{"formula": "Ca2CdBr6", "sg": "C2/m", "xc": "r2SCAN+D3(BJ)", "ΔE_f [eV per atom]": -2.1}
{"formula": "ordered Mg0.5Cd0.5O", "sg": "I-42d", "xc": "DFT (r2SCAN)", "ΔE_f [eV per atom]": -2.0}
{"formula": "Al6N5P", "sg": "P31m", "xc": "PET-OMAD-S (machine-learned potential)", "VRH shear modulus G [GPa]": 93.07, "Young's modulus (Voigt–Reuss–Hill average) [GPa]": 235.5, "elastic modulus C11 [GPa]": 302.8, "elastic modulus C12 [GPa]": 119.4, "elastic modulus C13 [GPa]": 89.07, "elastic modulus C33 [GPa]": 303.7}
{"formula": "NiSe6IBr", "sg": "P1", "xc": "r2SCAN+rVV10", "volume [Å³ per atom]": 27}
{"formula": "CdY2Ag", "sg": "P4/mmm", "case": "(001) biaxial strain, ε = +1.2%", "xc": "rSCAN", "theoretical band gap [eV]": 0.0}
{"formula": "ZrMo2O8", "sg": "Pmn21", "case": "+2% uniaxial strain along [001]", "xc": "DFT (PBEsol)", "static dielectric constant ε_0": 13}
{"formula": "β-Be3N2", "xc": "DFT (PBEsol)", "volume [Å³ per atom]": 7, "experiment": "Be3N2 (Ia-3): volume = 6.75 Å³/atom (diffraction)"}
{"formula": "ordered Sc0.4Ga0.2Al0.4N", "sg": "R3m", "case": "cell parameters taken from Sc2InAl2N5", "xc": "DFT (r2SCAN)", "average nearest-neighbor distance [Å]": 2.165, "average nearest-neighbor distance at the 6-coordinate Ga site [Å]": 2.174}
{"formula": "Co3CuAl2", "sg": "P4mm", "case": "+3% equibiaxial strain in (001), other strain components zero", "xc": "DFT (PBEsol)", "net magnetic moment μ [Bohr magnetons per atom]": 0.4}
{"formula": "AgAlGeSeS3", "sg": "P1", "xc": "DFT (PBEsol)", "transverse sound velocity v_t of the polycrystalline aggregate [km/s]": 2.267, "elastic Debye temperature θ_D [K]": 267.8}
{"formula": "AgInSn", "sg": "Ima2", "xc": "TPSS", "remark": "doubtful: it includes the strain energy of another functional's geometry", "formation energy referenced to the I4/mcm phases of AgIn2 and AgSn2 [meV per atom]": -3.796}
{"formula": "Sr2SnO2SeS", "sg": "Cm", "case": "(100) biaxial strain, ε = -0.5%", "xc": "DFT (r2SCAN)", "theoretical smallest direct gap [eV]": 2.674}
{"formula": "IrO2", "sg": "P42/mnm", "case": "+1.5% uniaxial strain along [001]", "xc": "DFT (r2SCAN)", "mean strain normal to the load axis [%]": -0.486}
{"formula": "ordered Mg0.5Cd0.25Zn0.25O", "sg": "R-3m", "case": "+2% strain applied along the [0001] axis", "xc": "DFT (PBEsol)", "a [Å]": 3.057, "length of lattice vector c [Å]": 30.98, "density [g cm⁻³]": 5.769, "average nearest-neighbor distance [Å]": 2.157, "minimum first-shell distance around Mg [Å]": 2.119, "longest Mg bond length in the first coordination shell [Å]": 2.135}
{"formula": "BaGa4Zn3", "sg": "P4/mmm", "xc": "PET-OMat-S (machine-learned potential)", "VRH shear modulus G [GPa]": 21.65, "Young's modulus (Voigt–Reuss–Hill average) [GPa]": 56.04, "elastic modulus C11 [GPa]": 69.92, "elastic modulus C12 [GPa]": 26.71, "elastic modulus C13 [GPa]": 32.24, "elastic modulus C33 [GPa]": 91.45}
{"formula": "TaAu5", "sg": "C2/m", "xc": "MACE-MPA-0 (machine-learned potential)", "remark": "doubtful: it relaxed to a cell whose proportions differ from the given one's by over 8%", "volume [Å³ per atom]": 18}